Simulation summary

At the DFT (PBE) level, F–Si(O)(O)–O–Si–Cl dimers shows a strain and crowding energy E<sub>strain</sub>+crowding of 0.44 eV per dimer and an IE of 6.00 eV.

According to NEVPT2, calcium ferrite-type Al<sub>2</sub>CaO<sub>4</sub> (space group Pnma, No. 62) has a position of the Cr³⁺ ⁴T_2 absorption band of 2.31 eV and a Cr³⁺ ⁴T1(F) band energy of 3.35 eV.

At the optB86b-vdW level, 3R-NbSe<sub>2</sub> (space group R3m, No. 160) shows a net magnetization of 0.0 μ_B/atom.

At the a calculation of Ce³⁺'s light (PBEsol ΔSCF and a learned potential's force constants) level, Ca<sub>2</sub>P<sub>2</sub>F<sub>13</sub>Cl (space group P-1, No. 2) (site: Ca2) shows a linewidth of each of the two Ce(III) emission sub-bands at 300 K of 201 meV.

According to our DFT code (r2SCAN), ZnTe with 10% CdTe, doped with 10^17.5 cm⁻³ As, grown at 500 °C with anion share 0.4 (remark: an upper limit) has a decimal logarithm of the compensation charge density in cm⁻³ of 12.

According to hybrid DFT (HSE06), CaWO4 (space group I41/a) has a calculated smallest direct gap of 5.69 eV.

At the DFT (r2SCAN) level, ThVB<sub>4</sub> (thorium vanadium boride) (space group Cmmm, No. 65) shows an E<sub>f</sub> of -0.7 eV per atom.

At the r2SCAN+rVV10 level, TlHf2Te4 (space group C2/m) shows a net magnetization of 0.0 μ_B/atom.

At the VASP (PBEsol) level, Ge, doped with 10^18 cm⁻³ Ga, grown at 800 °C (remark: an upper limit) shows a decimal logarithm of the compensation charge density in cm⁻³ of 12.

According to DFT (r2SCAN), Rb<sub>2</sub>ScInO<sub>4</sub> (rubidium scandium indium oxide) (space group P2/m, No. 10) has an E<sub>f</sub> of -2.3 eV per atom.

At the DFT (r2SCAN) level, a (100) slab of HgAl<sub>8</sub>As<sub>9</sub> (mercury aluminum arsenide) (space group I-4m2, No. 119) (another cut of the same face) shows an E<sub>vac</sub> − E<sub>F</sub> of 5.6 eV.

According to DFT (r2SCAN), Sr<sub>2</sub>SF<sub>2</sub>(01-13) (space group P-3m1, No. 164) has a surface energy of 0.6 J m⁻².

At the r2SCAN, against HSE06's band edges level, an interstitial H atom in DyCuS<sub>2</sub> (dysprosium copper sulfide) (space group Pnma, No. 62) (remark: 4f levels left out) shows a depth ΔE of the deepest defect level from the closer of E<sub>c</sub> and E<sub>v</sub> of 1.03 eV, a donor level below the CBM of 1.03 eV and an acceptor level of interstitial hydrogen above the valence-band maximum of 1.55 eV.

According to our DFT code (r2SCAN), ZnO, doped with 10^15.5 cm⁻³ Li, grown at 950 °C with anion share 1 and 10^0 bar of hydrogen, annealed at 950 °C (remark: hydrogen from H2 or its compound with the anion, whichever gives it the lower chemical potential) has a 300 K Fermi level of 0.265 eV, a log10 of the solubility limit in cm⁻³ of 20.81 and a solute supersaturation Δμ of -1.90 eV.

According to r2SCAN+rVV10, a (001) slab of ZrSnSe<sub>3</sub> (zirconium tin selenide) (space group Pnma, No. 62) has an ionization potential of 5.4 eV.

At the VASP (PBEsol with hybrid band edges) level, 4H-SiC, doped with 10^18.6 cm⁻³ Ga, grown at 1600 °C with anion share 1 shows a log10 of the p-type carrier density in 1/cm³ of 15.42, a decimal logarithm of the compensation charge density in cm⁻³ of 14.98 and a solute supersaturation Δμ of 0.179 eV.

At the DFT code (PBEsol) level, TiN: the TiN(001) surface with 1 C, 1 O and 2 H added, and 1 Ti removed, structure 77dcc4 shows an energy change from the start of 0.64 eV.

At the band alignment in G0W0 (on r2SCAN's bands) level, delafossite AgLuO<sub>2</sub>(01-12) (space group R-3m, No. 166) shows an IP (G0W0) of 6.51 eV and an EA (G0W0, most stable surface) of 2.56 eV.

At the VASP (PBEsol with hybrid band edges) level, Si with 33% Ge, doped with 10^19.85 cm⁻³ Ga, grown at 900 °C (remark: in holes, at the solubility limit) shows a doping limit in cm⁻³ (log10) of 19.99.

At the DFT (r2SCAN) level, ThCuSi (space group P63/mmc) shows a mass per unit volume of 8.85 g/cc, a ΔE vs. competing phases of -58 meV per atom, an E<sub>coh</sub> of 5.52 eV per atom and a density of states at the Fermi energy of 0.80 per eV per atom.

At the PySCF (B3LYP, small basis) level, HF/TFA (200 °C, 10000 Pa) (remark: the pressure is the additive's, beside 1,000 Pa of HF) shows an energy of the helper-mediated transition state (TS) on nitride of -0.44 eV, an additive-assisted fraction of the nitride etch rate of 0.99, a decimal logarithm of the rate of nitride etching in nm per minute of -0.84 and a common logarithm of the selectivity for the nitride of 4.12.

At the r2SCAN+rVV10 level, NaHoCl4 (space group P-1) shows an E<sub>f</sub> of -2.5 eV per atom.

According to r2SCAN+rVV10, KH<sub>4</sub>F<sub>5</sub>(100) (space group P4/nbm, No. 125) has a surface energy of 0.2 J m⁻².

At the DFT (r2SCAN) level, AcAuAl intermetallic (space group Pnma, No. 62) shows an E<sub>f</sub> of -0.7 eV per atom.